Calculations on O₃Te (space group Pnma, No. 62) with r2SCAN meta-GGA yield a volume of 11.7 Å³ per atom. In experiments on O3Te (R-3c), the volume is 11.35 Å³/atom (diffraction). Calculations on AlB₃C₃ (space group R3̄c, No. 167) with r2SCAN meta-GGA yield a volume of 8.8 Å³ per atom. Calculations on Ta2Nb3Te4 (space group C2/m) with r2SCAN meta-GGA yield a volume of 23.9 Å³ per atom. With DFT (PBEsol), we obtain for Sm₂IrAg intermetallic (space group P2₁/m, No. 11) a volume of 23.5 Å³ per atom. With r2SCAN+rVV10, we obtain for Al₂As₂Ca₃Se₂ (space group R3̄m, No. 166) a volume of 24.2 Å³ per atom. With r2SCAN+rVV10, we obtain for RhCuCd2Sb2 (space group I-42d) a volume of 20.6 Å³ per atom. Calculations on the iron silicide FeSi (space group Pm3̄m, No. 221) with DFT (PBEsol) yield a volume of 10.2 Å³ per atom. Calculations on As₆Hg₇MoOP₆ (space group P1, No. 1) with r2SCAN+rVV10 yield a volume of 23.5 Å³ per atom. Calculations on the barium calcium thorium oxide BaCaTh₂O₆ (space group P3̄m1, No. 164) with r2SCAN meta-GGA yield a volume of 16.6 Å³ per atom. With r2SCAN meta-GGA, we obtain for ordered Zr₀.₇₅Ti₀.₂₅C (space group Pm3̄m, No. 221) a volume of 12.4 Å³ per atom. Calculations on the copper hafnium fluoride CuHfF₇ (space group P2₁, No. 4) with r2SCAN+rVV10 yield a volume of 11.7 Å³ per atom. With r2SCAN meta-GGA, we obtain for CoGaSn (space group R-3m) a volume of 17.0 Å³ per atom.